According to HSE06, Sc2ZrNiCu2Al2Ga in Amm2 has a density of states N(E) averaged over approximately E$_F$ ± 0.4 eV of 0.397 states/eV per atom and a mixing energy relative to Sc$_2$ZrNiCu$_2$Al$_3$ and Sc$_2$ZrNiCu$_2$Ga$_3$ in the Amm2 structure of -1.212 meV/atom.
According to r2SCAN+D4, the neutral point defect $\mathrm{V_{H}}$ in CsRbHOCl in Cm (supercell size: 30 atoms) has a net μ$_{spin}$ per cell of 1 μ_B and a maximum site-projected spin moment of 0.938 μ_B.
At the LC-ωPBE level, Ba$_2$GaNbO$_6$ in P4/mmm shows a computed largest eigenvalue gap in the neighborhood of the Fermi level of 7.074 eV and a computed energy gap between occupied and unoccupied states of 7.074 eV.
According to r2SCAN, the neutral point defect $\mathrm{V_{O}}$ in Zn$_3$GaO$_4$ in I-42m (supercell size: 32 atoms) has a density of states N(E) averaged over approximately E$_F$ ± 0.4 eV of 0.087 states/eV per atom.
According to r2SCAN, P substituting for S (site 2 of 3) in a sheet of Sn2S3Te (1 in 18) has a unit cell dimension a of 3.688 Å, a unit-cell edge length b of 6.630 Å, a thickness d from the bottommost to the topmost atom of 3.748 Å, an average distance from the dopant site to its 3 nearest neighbors of 2.558 Å and a change in the in-plane area per atom of -1.399 %.
At the HISS level, Sr$_2$Zn$_3$InAl$_4$ in P-4m2 shows a density of states N(E) averaged over approximately E$_F$ ± 0.4 eV of 0.267 states/eV per atom.
At the N12 level, the neutral point defect $\mathrm{Al_{La}}$ in LaMnAl$_3$ in Pm-3m (supercell size: 40 atoms) shows a density of states N(E) averaged over approximately E$_F$ ± 0.4 eV of 0.427 states/eV per atom.
According to HSE06, Ba$_2$NiH$_4$ in I4/mmm (remark: doubtful: two programs disagree under PBEsol) has a length of lattice vector c of 14.79 Å.
At the r2SCAN level, the point defect $\mathrm{Zr_{Ti}}$ in TiRhAs in Pnma (x_Zr = 25%) (remark: doubtful: the average over energy may be far from the value at the Fermi level itself, and can even change the other way) shows a density of states N(E) averaged over approximately E$_F$ ± 0.4 eV of 0.380 states/eV per atom.
According to BEEF-vdW, the (100) surface of CeRuSiH in P4/nmm (8.3 Å film) has a net spin moment of 0.16 Bohr magnetons per atom.
According to SOGGA, Mn$_3$Al in Pm-3m has a net spin moment of 1.14 Bohr magnetons per atom.
At the r2SCAN level, Hf3Ni2Zn in P4/mmm shows a volume per atom of 16.3 Å3/atom.
According to r2SCAN+D3(BJ), the point defect $\mathrm{Ag_{Mg}}$ in KMgTlSiTe$_4$ in I222 (substitution level 1/4) has a net μ$_{spin}$ per cell of 0.977 μ_B and a maximum site-projected spin moment of 0.101 μ_B.
According to N12-SX, Ga$_2$AlP$_2$Sb in Cm has a computed VBM–CBM gap of 1.55 eV.
At the PBEsol level, a (001) slab of MnP-type RhSb (12.6 Å slab) shows a surface energy γ of 1.17 J/m2.
At the SG4 level, CdSnGe$_2$O$_6$ in C2/c shows a computed VBM–CBM gap of 1.24 eV.
At the HSE06 level, the neutral point defect $\mathrm{V_{La}}$ in LaZn$_4$ in Cmcm (supercell size: 30 atoms, chemical potential limit: Zn-rich) (remark: doubtful: it includes the strain energy of another functional's geometry) shows a ΔE$_f$ of 2.15 eV.
According to r2SCAN, Zn substituting for Cu (site 2 of 2) in Cu6InSn in P-6m2 (1 in 18) has a density of states N(E) averaged over approximately E$_F$ ± 0.4 eV of 0.264 states/eV per atom.
According to r2SCAN, the neutral point defect $\mathrm{Zn_{Si}}$ in Ni$_3$ZnSi$_2$ in P6/mmm (supercell size: 36 atoms) has a density of states N(E) averaged over approximately E$_F$ ± 0.4 eV of 0.408 states/eV per atom.
According to PET-MAD-S 1.6+D3(BJ) (machine-learned potential), Mg$_2$TeS in Cmmm has a ΔH$_f$ of -1.33 eV atom⁻¹.
According to SG4, Hf$_2$MoN$_3$ in P-6m2 has a density of states N(E) averaged over approximately E$_F$ ± 0.4 eV of 0.537 states/eV per atom.
At the optB88-vdW level, Ti$_3$Mn$_4$Cr in Im-3m (remark: doubtful: it includes the strain energy of another functional's geometry) shows a mixing energy relative to Ti$_3$Cr$_5$ and Ti$_3$Mn$_5$ in the Im-3m structure of -81.52 meV/atom.
At the SOGGA level, the neutral point defect $\mathrm{Sn_{i}}$ in Sn$_2$Ge$_{13}$Si in Cm (32-atom supercell, elemental reference states) (remark: doubtful: it includes the strain energy of another functional's geometry) shows a ΔE$_f$ of 2.61 eV.
According to OFR2, a (110) slab of zinc metavanadate in Amm2 (7.4 Å slab) has a computed direct gap E$_g$,dir of 2.161 eV. Measurements on bulk ZnV2O6 (C2/m) find a smallest direct gap of 2.6 eV (powder, diffuse reflectance).